First-principles data

PbTa2SiGe4 (space group P-42m), ε_biax = +2% in the (001) plane, all other strains zero
functional: DFT (PBE)
computed bandgap energy: 0.00 eV

Sn3SeS5, free-standing 2D crystal
functional: HSE06@PBE
computed bandgap energy: 2.18 eV

CuNiCo2 (space group Cm)
functional: DFT (PBE)
computed bandgap energy: 0.00 eV

Mn2PI (space group Cm), -3% uniaxial strain parallel to [100]
functional: hybrid DFT (HSE06)
computed bandgap energy: 1.96 eV

GeBi2STe3, free-standing 2D crystal
functional: hybrid DFT (HSE06)
computed bandgap energy: 0.46 eV

SnSb2Te4, free-standing 2D crystal, biaxially strained in plane by +1.5%
functional: GLLB-SC
computed bandgap energy: 0.99 eV

GaAlO3 (space group R3c)
functional: r2SCAN+D4
computed bandgap energy: 4.68 eV
measured: GaAlO3 (alloy, R-3c): band gap = 6.45 eV (film, XPS energy-loss onset)

Nb2ZrTi3N6 (space group P3m1), 4 GPa
functional: WC
computed bandgap energy: 0.00 eV

ordered WS1.2Se0.8 (space group Cm), ε_biax = -2.4% in the (001) plane, all other strains zero
functional: HSE06@PBE
computed bandgap energy: 1.36 eV

BiAg2PO6 (space group R3), -2.4% uniaxial strain parallel to [0001]
functional: DFT (LDA)
computed bandgap energy: 0.00 eV

Ru3Ta (space group Pm-3m), +0.5% uniaxial strain parallel to [110]
functional: vdW-DF-C09
computed bandgap energy: 0.00 eV

PtSnS2Se2, free-standing 2D crystal, biaxially strained in plane by +1.6%
functional: hybrid DFT (HSE06)
remark: doubtful: the k-points may have missed a band edge, or a crossing of bands
computed bandgap energy: 1.65 eV

Ca4P2O (space group I4/mmm), on the lattice of Ca4As2O
functional: HSE06@PBE
computed bandgap energy: 2.35 eV

GaIn3Se3S (space group P3m1), -1.5% (0001) biaxial strain
functional: r2SCAN+rVV10
computed bandgap energy: 1.22 eV

half-Heusler PtTiGe
functional: GW (G0W0@PBE)
computed bandgap energy: 1.23 eV

pyrochlore Lu2Ge2O7 (space group Fd-3m)
functional: PBE0
computed bandgap energy: 5.98 eV

Zn2As2O7 (space group C2/m), +1.2% (010) biaxial strain
functional: DFT (PBE)
computed bandgap energy: 1.67 eV

HfTaMoSi6 (space group P2), +3.6% biaxial strain in the (100) plane, other dimensions held
functional: AM05
computed bandgap energy: 0.00 eV

SnNb3 (space group Pm-3m), ε_biax = -1.5% in the (111) plane, all other strains zero
functional: DFT (r2SCAN)
computed bandgap energy: 0.00 eV
measured: unstrained SnNb3 (phase not stated): band gap = 0 eV (a metal, no gap)

AuNa2KO2 (space group I4mm)
functional: GW (G0W0@PBE)
remark: doubtful: the step to a band edge, which was taken from another method's bands, may not hold here
computed bandgap energy: 3.73 eV

InB5N4P2 (space group P3m1), on the lattice of GaB5N4P2
functional: r2SCAN+rVV10
computed bandgap energy: 0.00 eV

Li2Na2OSe (space group R-3m)
functional: HSE06@PBE
computed bandgap energy: 2.18 eV

Al2GaSb3 (space group P3m1)
functional: GW (G0W0@PBE)
computed bandgap energy: 1.08 eV

Ge2BiSbS5 (space group R3m), +0.8% uniaxial strain parallel to [0001]
functional: DFT (LDA)
computed bandgap energy: 0.00 eV

HfRhGe (space group P-62m), +2% uniaxial strain along [0001]
functional: DFT (r2SCAN)
computed bandgap energy: 0.00 eV

1T-HfSe2 (space group P-3m1), +2.25% shear strain between [11-20] and [0001]
functional: GW (G0W0@PBE)
computed bandgap energy: 0.89 eV
measured: unstrained HfSe2 (1T octahedral layered, P-3m1): band gap = 1.13 eV

Mg3H4Se5 (space group P-3m1), 6 GPa
functional: DFT (LDA)
computed bandgap energy: 1.95 eV

CrLaGe3 (space group P63/mmc), AFM stacking of FM (10-10) layers
functional: DFT (LDA)
computed bandgap energy: 0.00 eV
measured: CrLaGe3 (hexagonal, P63/mmc): band gap = 0 eV (metallic, no gap)

MoZr2N3 (space group P-3m1), ε_biax = +2% in the (0001) plane, all other strains zero
functional: DFT (PBEsol)
computed bandgap energy: 0.00 eV

ordered W0.8Mo0.2N (space group Cm)
functional: LAK
computed bandgap energy: 0.00 eV

ZnKP (space group P63/mmc)
functional: GW (G0W0@PBEsol)
computed bandgap energy: 1.45 eV

rhombohedral MoS2, 1.5 GPa
functional: GW (G0W0@PBE)
computed bandgap energy: 1.01 eV